Computed values

Sn2Ge3Si3 (P3m1) was studied in B3PW91, where its theoretical band gap Eg equals 0.00 eV.
Within hybrid DFT (HSE06), Ge2Si9C (#156) is found to have a theoretical band gap Eg of 0.00 eV.
Within DFT (PBEsol), Sr2RuNbO6 (#87) (biaxial ε∥ = +0.75%, (001) plane) is found to have a theoretical band gap Eg of 0.00 eV.
Within RPBE+D3, CdAsTe3 (#12) is found to have a theoretical band gap Eg of 0.00 eV.
Within DFT (PBEsol), γ-Ge3N4 (Fd-3m) (-1.5% biaxial strain in the (001) plane) is found to have a theoretical band gap Eg of 2.02 eV.
Within DFT (PBE), SnSi3C4 (P-43m) (+0.8% uniaxial strain along [111]) is found to have a theoretical band gap Eg of 1.72 eV.
ScTaCl8 (#3) (biaxial ε∥ = +2%, (001) plane) was studied in r²SCAN+rVV10, where its theoretical band gap Eg equals 2.33 eV.
Within HSE06@PBE, 1T-HfS2 (#164) (+2% [1-100] uniaxial strain) is found to have a theoretical band gap Eg of 1.75 eV. Measurements on unstrained HfS2 (P-3m1) find a band gap of 1.7 eV.
Within WC, ordered Ga0.5Al0.5Sb (#160) is found to have a theoretical band gap Eg of 0.31 eV.
Ta3VO10 (#8) was studied in DFT (PBEsol), where its theoretical band gap Eg equals 0.78 eV.
Within HSE03, CuAu-ordered Ga0.5Al0.5As is found to have a theoretical band gap Eg of 1.76 eV.
Within DFT (PBEsol), TaTiN2 (#123) (biaxial ε∥ = +2.4%, (001) plane) is found to have a theoretical band gap Eg of 0.00 eV.
Within HSEsol, BiSbS3 (#12) is found to have a theoretical band gap Eg of 0.97 eV.
SiGe (P63/mmc) (-2.4% uniaxial strain along [11-20]) was studied in GFN1-xTB (tight binding), where its theoretical band gap Eg equals 0.00 eV. As measured, Si0.5Ge0.5 (alloy, amorphous) has an optical gap of 1.43 eV (film, hydrogenated a-Si,Ge:H, about 50 at.% Ge, magnetron sputtered, Tauc plot).
Within hybrid DFT (HSE06), HfVSe4 (Cmmm) (+3% uniaxial strain along [100], other dimensions held) is found to have a theoretical band gap Eg of 0.00 eV.
Within PBE0, InGaAlN3 (#9) is found to have a theoretical band gap Eg of 3.43 eV.
wurtzite GaN (#186) (+1% biaxial strain in (0001), no Poisson relaxation) was studied in PBEsol+D3(BJ), where its theoretical band gap Eg equals 1.85 eV. Experimentally, unstrained GaN (2H, P63mc) has a band gap of 3.44 eV (direct).
ordered AlAs0.5P0.5 (#160) (biaxial ε∥ = +1%, (11-20) plane) was studied in PBE0, where its theoretical band gap Eg equals 2.59 eV.
Cs2NaAuCl6 (#139) (+2.4% biaxial strain in (110), no Poisson relaxation) was studied in DFT (PBE), where its theoretical band gap Eg equals 0.97 eV.
Within DFT (PBE), SnO2 (#227) is found to have a theoretical band gap Eg of 1.35 eV. As measured, SnO2 (tetragonal) has a band gap of 3.6 eV (bulk value).
RbKBrI (P4/mmm) (+3.6% biaxial strain in the (001) plane) was studied in DFT (PBE), where its theoretical band gap Eg equals 3.83 eV.
Within PBE0@PBE, ordered Sn0.5Ge0.5S0.5Te0.5 (#8) is found to have a theoretical band gap Eg of 1.34 eV.
A-La2O3 (-2.4% biaxial strain in (0001), no Poisson relaxation) was studied in DFT (LDA), where its theoretical band gap Eg equals 3.69 eV. As measured, unstrained La2O3 (P-3m1) has a band gap of 5.9 eV.
Within DFT (PBEsol), HfSnSe4 (P-4m2) (at 0.5 GPa) is found to have a theoretical band gap Eg of 0.00 eV.
Within DFT (PBE), IrCo2Ni (P-6m2) is found to have a theoretical band gap Eg of 0.00 eV.
Within DFT (r2SCAN), RuNiCuAl (#99) is found to have a theoretical band gap Eg of 0.00 eV.
Within HSE06@PBE, MgCdSn2O6 (R3) (-1% biaxial strain in the (0001) plane) is found to have a theoretical band gap Eg of 3.44 eV.
Cu2MgHfO4 (#164) was studied in vdW-DF, where its theoretical band gap Eg equals 0.00 eV.
Rb2ThF6 (P-62m) was studied in hybrid DFT (HSE06), where its theoretical band gap Eg equals 8.79 eV.
Within HSE06@PBE, 4H-ZnS (biaxial ε∥ = -0.8%, (10-10) plane) is found to have a theoretical band gap Eg of 3.49 eV. Experiment gives unstrained ZnS (4H, P63mc) a band gap of 3.85 eV.
TiO2 (#137) was studied in HSE03, where its theoretical band gap Eg equals 3.71 eV. Measurements on TiO2 (anatase, I41/amd) find a band gap of 3.25 eV.
Within DFT (r2SCAN), Pb2HfSnO6 (P4/mmm) is found to have a theoretical band gap Eg of 2.75 eV.